Simulation summary

Q: What does DFT (r2SCAN) give for Zr<sub>3</sub>MnPd<sub>12</sub> (P4/mmm)?
A: The G is 82 GPa and the Young's modulus (Y) is 213 GPa.

Q: What does r2SCAN+U give for MnTeO<sub>5</sub> (P2<sub>1</sub>/c)?
A: The G is 105 GPa and the Young's modulus (Y) is 254 GPa.

Q: What does DFT (r2SCAN) give for PtAu2 (P-3m1)?
A: The G is 36 GPa and the Young's modulus (Y) is 103 GPa.

Task: estimate the r2SCAN+rVV10 result for r-boron nitride.
Answer: G 102 GPa and Young's modulus (Y) 248 GPa
Experiment gives BN (cubic (c-BN), F-43m) a shear modulus of 405 GPa. Experiment gives BN (h-BN, P63/mmc) a Young's modulus of 84 GPa (ceramic, 298 K).

Task: estimate the DFT (r2SCAN) result for LiSn<sub>2</sub>Te<sub>3</sub> (P4/mmm).
Answer: G 16 GPa and Young's modulus (Y) 43 GPa

Q: What does DFT (r2SCAN) give for ScZr2As3 (P4/nmm)?
A: The G is 67 GPa and the Young's modulus (Y) is 167 GPa.

Q: What does DFT (r2SCAN) give for calcium copper titanate (Im-3)?
A: The G is 123 GPa and the Young's modulus (Y) is 312 GPa.
As measured, it has a Young's modulus of 256 GPa (powder, instrumented indentation).

Q: What does r2SCAN+U give for HfV<sub>9</sub>O<sub>25</sub> (P-1)?
A: The G is 35 GPa and the Young's modulus (Y) is 79 GPa.